Simulation summary

| Crystal | Symmetry | Case | Functional | Remark | Mean atomic volume [Å³/atom] | measured |
|---|---|---|---|---|---|---|
| Hf₃TaC₄ | Pm3̄m | - | PET-MAD-S 1.6 (machine-learned potential) | - | 12.1 | - |
| ditungsten nitride (W₂N) | P4₂/mnm | - | mBEEF | - | 12.2 | - |
| ordered In₀.₆Al₀.₄P₀.₄Sb₀.₆ | R3m | uniaxially strained by +2.4% along [11̄00] | PBEsol | - | 29.0 | - |
| YPt3B2 | P6/mmm | - | r2SCAN+SOC | - | 14.0 | - |
| TlAgCdS₂ | P2/c | - | PBEsol | - | 24.8 | - |
| ZrMnZn3Hg | R3m | +0.8% uniaxial strain along [0001] | PBEsol | - | 15.8 | - |
| Mn₃FeGe₂F₁₂ | C2 | - | r2SCAN+rVV10 | - | 13.6 | - |
| CuRu₄Ni₃ | P2/m | - | vdW-DF3-opt2 | - | 12.4 | - |
| C₂₂H₁₇N | C2 | - | HSE06+D3 | - | 9.6 | volume = 9.67 Å³/atom (133 K, diffraction) |
| LuGaAl₂O₆ | P4/mmm | - | PBEsol | - | 9.7 | - |
| Mn₃N | P6₃22 | -1.6% (101̄0) biaxial strain | SevenNet-l3i5 (machine-learned potential) | - | 10.3 | - |
| lead iron tantalate (Pb₂FeTaO₆) | Pmm2 | - | PBEsol | not the ground state | 12.6 | - |
| Ba₂MoO₅ | I4mm | - | AM05 | - | 18.1 | - |
| MgCu₂SiS₄ | I4̄2m | - | N12 | - | 18.1 | MgCu2SiS4 (Pmn21): volume = 18.83 Å³/atom (293 K, diffraction) |
| scandium diboride (ScB₂) | Cmcm | - | PBEsol | - | 11.4 | ScB2 (P6/mmm): volume = 10.08 Å³/atom (diffraction) |
| Hf₃Si₃N₈ | C2 | - | PBEsol | - | 11.5 | - |